Calculated properties

Compound, Space group, Case, Theory, Remark, Cell volume per atom [Å3/atom], observed
ordered MoSe0.75S1.25, "Cm, no. 8", -, GFN1-xTB (tight binding), doubtful: it relaxed to a cell whose proportions differ from the given one's by over 8%, 18.7, -
Ba2TiSnO6, "P4/mmm, no. 123", -, PBE, -, 13.9, -
TeSe2, "P4_32_12, no. 96", biaxially strained by +2% in the (110) plane, PBE, -, 33.3, -
HfOS, "P2_13, no. 198", biaxially strained by +0.75% in the (001) plane, PET-MAD-S 1.6+D3(BJ) (machine-learned potential), -, 15.2, -
FeNiTe2, "P-3m1, no. 164", biaxially strained by -3.6% in the (11-20) plane, PBE, -, 17.7, -
HfZrTi2O8, "C222, no. 21", -, PBEsol, -, 12.7, -
ordered MnS0.8Se0.2, "Cm, no. 8", -, PBEsol, -, 21.3, -
ordered Sn0.25Ge0.375Si0.375, "Cm, no. 8", uniaxial strain ε = +0.5% along [100], vdW-DF2, -, 28.2, -
GeS2-II, -, biaxially strained by -1% in the (110) plane, PBE+D3(BJ), -, 22.9, unstrained GeS2 (I-42d): volume 22.88 Å³/atom (diffraction)
CuGaAsCl, I212121, -, PET-OMat-S (machine-learned potential), -, 23.0, -
FeCoNi2, "Pmm2, no. 25", biaxially strained by +2.4% in the (100) plane, PBEsol, -, 10.8, -
Sb, Pm-3m, -, r2SCAN, -, 29.4, volume 31.55 Å³/atom (diffraction)
ordered CdS0.8Se0.2, "R3m, no. 160", -, PET-MAD-S 1.6 (machine-learned potential), -, 26.0, -
TaSbSe5, "I4mm, no. 107", -, PBEsol, -, 44.7, -
δ2-MoN, -, uniaxial strain ε = -1.5% along [1-100], PET-OMAD-S (machine-learned potential), -, 9.7, unstrained MoN (P63mc): volume 10.01 Å³/atom (diffraction)
InGa5P5As, "P3m1, no. 156", uniaxial strain ε = +1% along [0001], PET-MAD-S 1.6+D3(BJ) (machine-learned potential), -, 21.4, -